crystal  space group  system  method  result  lab value
FeZn3  Pm-3m  double counting: fixed, kelvin: 600  PBEsol+DMFT at 600 K with a fixed double counting, paramagnetic  DMFT gap in the paramagnetic phase 0.0 eV; m*/m_band (DMFT) 4.6; Sommerfeld coefficient γ per formula unit from DMFT 71.0 mJ/(mol K²); max. long-lived local moment mz (DMFT, PM phase) 1.5 μ_B; largest equal-time local moment along one axis in DMFT 2.02 μ_B  -
FeNi2Ge  Fm-3m, no. 225  -  r2SCAN  elastic shear modulus 44 GPa; modulus of elasticity in tension 123 GPa  -
Fe2TiAl  Fm-3m  -  PBE  heat of formation -0.5 eV per atom  -
NiScSi  Pnma, no. 62  -  PBE  density ρ 4.87 g/cm3; decomposition energy ΔEd (compound minus competing phases) -46 meV atom⁻¹; cohesive energy 5.37 eV per atom; DOS at EF 0.49 per eV per atom  -
CoAg2Ba2O2Se2  I4/mmm, no. 139  -  r2SCAN  density ρ 6.80 g/cm3; decomposition energy ΔEd (compound minus competing phases) 60 meV atom⁻¹; cohesive energy 4.30 eV per atom  -
MoInF6  R-3, no. 148  -  r2SCAN  heat of formation -2.7 eV per atom  -
SnZnBa  P6_3/mmc, no. 194  -  PBE  average volume per atom 32 Å³/atom  volume = 31.37 Å³/atom (diffraction)
Ca2RuH6  Fm-3m  -  r2SCAN  calculated energy gap 2.8 eV  -
PaCo2Be2  I4/mmm  -  PBE  density ρ 9.63 g/cm3; decomposition energy ΔEd (compound minus competing phases) 14 meV atom⁻¹; cohesive energy 5.18 eV per atom; DOS at EF 0.67 per eV per atom  -
W2LuRbO8  R-3, no. 148  -  HSE06  average volume per atom 20 Å³/atom  -
PdCaKSb  Pnma, no. 62  -  r2SCAN  heat of formation -0.8 eV per atom  -
MgCo2NiC  P4/mmm  compare: mixture  PBEsol  PBEsol equilibrium volume 10.44 Å³/atom; PBEsol formation energy -0.136 eV per atom; highest PBEsol on-site magnetic moment 0.00 μ_B  -
Na2In3  P4/m  -  r2SCAN  average volume per atom 26 Å³/atom  -
TiCl3  P-62c, no. 190  -  r2SCAN+rVV10  calculated energy gap 0.6 eV  -
TiBaO3  Cmc2_1, no. 36  -  r2SCAN  calculated minimum direct band gap 3.07 eV  TiBaO3 (tetragonal, P4mm): smallest direct gap = 3.05 eV (single crystal, 298 K, from k^2 extrapolation, optical absorption edge)
Mg3Cs4F10  I4/mmm, no. 139  -  r2SCAN  heat of formation -3.4 eV per atom  -